Computed values

[DFT-LDA] Zr3N4 (R-3m, #166), (0001) biaxial strain, ε = -0.8%: average volume per atom = 11.8 Å³ per atom [observed: unstrained Zr3N4 (I-43d): volume 10.94 Å³/atom (diffraction)]
[DFT-LDA] SiC (P3m1, #156), (11-20) biaxial strain, ε = +3%: calculated minimum direct energy gap = 2.602 eV [observed: unstrained SiC (3C, F-43m): smallest direct gap 6.0 eV (298 K)]
[DFT (PBEsol)] Tl5CuY (P4/mmm, #123), constrained to the YCuIn5 lattice (remark: without LO-TO splitting): maximum zone-center phonon frequency (no LO-TO splitting) = 163 cm⁻¹
[DFT (PBEsol)] ScYLa2 (Pmmm, #47) (remark: doubtful: it relaxed to a cell whose proportions differ from the given one's by over 8%; without LO-TO splitting): maximum zone-center phonon frequency (no LO-TO splitting) = 161 cm⁻¹
[PBE0] Ruddlesden-Popper SnBa2O4 (I4/mmm, #139): calculated VBM–CBM gap = 5.18 eV
[hybrid DFT (HSE06)] HfTi3C2N2 (Cmmm, #65): N(E) within ~0.2 eV of E_F = 0.270 states/eV per atom
[r2SCAN+D3(BJ)] Sn2HfS3Se3 (P3m1, #156): average volume per atom = 24.3 Å³ per atom
[DFT (r2SCAN)] HfAgCsF6 (P312, #149), applied [1-100]–[11-20] shear of +2.25%: calculated minimum direct energy gap = 3.898 eV
[BEEF-vdW] Sc2Te (I4/mmm, #139), (001) biaxial strain, ε = -1.5%: average volume per atom = 22.5 Å³ per atom
[DFT (r2SCAN)] Hg3BeS4 (P-43m, #215): formation energy from the elements = -0.41 eV per atom
[HSE03+SOC] W3MoN4 (Amm2, #38): N(E) within ~0.2 eV of E_F = 0.454 states/eV per atom
[DFT (r2SCAN)] Cu2LaSrAs2 (P-3m1, #164): N(E) within ~0.2 eV of E_F = 0.321 states/eV per atom, direction-averaged Drude plasma frequency = 2.456 eV, bare in-plane plasma frequency ω_p,ab = 2.960 eV, intraband plasma frequency ω_p (E ∥ c) = 0.755 eV, directionally averaged resistivity–mean free path product = 30.44 10⁻¹⁶ Ω m², ab-plane ρ × λ = 21.13 10⁻¹⁶ Ω m²